With MACE-MPA-0 (machine-learned potential), we obtain for In2Au3P5 (space group R3m) a Voigt–Reuss–Hill shear modulus of 12.75 GPa, an E_Hill of 35.76 GPa, a c11 of 98.07 GPa, a c12 of 59.28 GPa, a c13 of 41.94 GPa and a c33 of 78.30 GPa. With PET-OMat-S (machine-learned potential), we obtain for Sc3IrRuTl (space group I4/mmm) a formation enthalpy of -0.66 eV per atom. With PBEsol, we obtain for Mg2NiSi (space group P63/mmc) a c33 of 100.5 GPa, a c44 of 58.42 GPa, an isotropic Poisson ratio (VRH) of 0.218, a longitudinal sound velocity vl (polycrystalline) of 6.692 km s⁻¹, a S-wave velocity of the polycrystalline material of 4.017 km s⁻¹ and an elastic Debye temperature θD of 530.9 K. Calculations on vacancy-ordered double perovskite Cs2SnBr6 (space group Fm-3m) with r2SCAN yield an atomic volume of 36.8 Å3/atom. Calculations on ZrPtZn2 (space group F-43m) with vdW-DF3-opt1 yield a formation enthalpy of -0.61 eV per atom. Calculations on HfZrTiTe3S3 (space group P1) with HSE06+D3(BJ) yield a calculated energy gap of 0.00 eV. With PBEsol, we obtain for MgCd3SeTe3 (space group R3m) a lowest ω_opt(Γ) (< 0 if imaginary) of 23.72 cm-1. With r²SCAN+D3(BJ), we obtain for Cu2GeCl6 (space group R-3) (on the lattice of Cu2SnCl6) a lowest ω_opt(Γ) (< 0 if imaginary) of 53.73 cm-1. Calculations on TaV3In2C2 (space group P3m1) with r2SCAN yield an electron-phonon resistivity at 300 K of 39.3 uOhm cm. Experiment gives unstrained RuSi (P213) a band gap of 0.26 eV (electrical transport). Calculations on FeSi-type ruthenium monosilicide (space group P213) (+1% uniaxial strain along [110]) with GLLB-SC yield a calculated direct gap Eg,dir of 0.419 eV. Calculations on MgScAgNi (space group F-43m) with PBEsol yield a formation enthalpy of -0.26 eV per atom. Calculations on Y3Pt2CuAl3 (space group P-62m) with HSE06 yield a density of states within about 0.2 eV of the Fermi energy of 0.477 states/eV per atom.